Calculations on rhombohedral BaO3Ti with DFT-PBEsol yield an a of 5.650 Å, a lattice parameter c of 6.941 Å, a density ρ of 6.054 g/cm^3, a mean nearest-neighbor separation of 2.067 Å, a minimum first-shell distance around Ba of 2.769 Å and a distance from barium to the furthest atom in its first coordination sphere of 2.894 Å. As measured, it has a = 5.657, c = 6.957 Å (diffraction). As measured, BaO3Ti (phase not stated) has a density of 6.017 g/cm³ (annealed commercial powder, X-ray diffraction).

Calculations on TiSiO4 [F-43m] with DFT-PBEsol yield a shear modulus (VRH average) of 26.10 GPa, an isotropic Young's modulus in the Voigt–Reuss–Hill (VRH) scheme of 72.87 GPa, a c11 of 139.8 GPa, a c12 of 105.2 GPa and a c44 of 34.39 GPa.

Calculations on rhombohedral ordered In0.5Ga0.5AlO3 [R3, No. 146] (external pressure of 7.5 GPa) with DFT (LDA) yield a hole eff. mass (directional harmonic avg.) of 1.794 m0.

With TPSS, we obtain for Ta2WMo2C5 [P3m1] a D(E) averaged from about 0.2 eV below to about 0.2 eV above E_F of 0.403 states/eV per atom.

With DFT-r2SCAN, we obtain for trigonal Pb3SeTe2 [P-3m1, No. 164] a V/N of 33.0 Å³ per atom.

With DFT-PBEsol, we obtain for trigonal AlGa2In3N6 [P31m, No. 157] (+3% [0001] uniaxial strain) a hole eff. mass (directional harmonic avg.) of 0.178 m0, an elastic strain energy of 9.942 meV atom⁻¹ and a uniaxial stress (tension positive) of 8.121 GPa.

With SevenNet-l3i5+D3(BJ) (machine-learned potential), we obtain for monoclinic LaMg2O6Ta [C2/m, No. 12] a frequency of the lowest Γ-point optical mode (negative values denote imaginary frequencies) of -111.8 1/cm.

With rev-vdW-DF2, we obtain for monoclinic GeO6SiW [P2, No. 3] (+0.8% isotropic strain within the (010) plane) an a of 5.428 Å, a lattice parameter b of 4.948 Å, a lattice parameter c of 5.858 Å, a density ρ of 4.136 g/cm^3, a mean nearest-neighbor separation of 1.695 Å and a minimum first-shell distance around Si of 1.596 Å.